Simulation summary

At the PBE level, the (100) InGa2Sb3 surface (Imm2) (film 6.6 angstroms in thickness) (remark: doubtful: so small a gap may close between the k-points) shows a calculated energy gap of 0.06 eV.
At the rVV10 level, ordered GeS0.5Se0.25Te0.25 (Pm) shows a calculated energy gap of 0.67 eV.
According to HSE06@PBE, a film with its surfaces parallel to the (11-20) planes of RbSrCO3F (approximately 8 Å thick, with Se on the outermost O sites) has a calculated energy gap of 3.64 eV.
At the r²SCAN level, a film with its surfaces parallel to the (001) planes of VNi2 (thickness ≈ 8 Å) shows a calculated energy gap of 0.00 eV.
At the WC level, Y3InN4 (Pmmm) shows a calculated energy gap of 0.75 eV.
According to HSEsol, TiMoN2 (P-6) has a calculated energy gap of 0.00 eV.
According to PBE, the (100) ordered In0.25Ga0.25Al0.5N surface (I-4) (film 4.6 angstroms in thickness) has a calculated energy gap of 0.55 eV.
At the HSE06@PBE level, the (110) cubic potassium hexafluorosilicate surface (film 11.7 angstroms in thickness) shows a calculated energy gap of 8.85 eV. In the lab, bulk K2SiF6 (Fm-3m) shows an optical gap of 9.6 eV (powder, 7.3 K, exciton peak in synchrotron VUV luminescence excitation spectrum).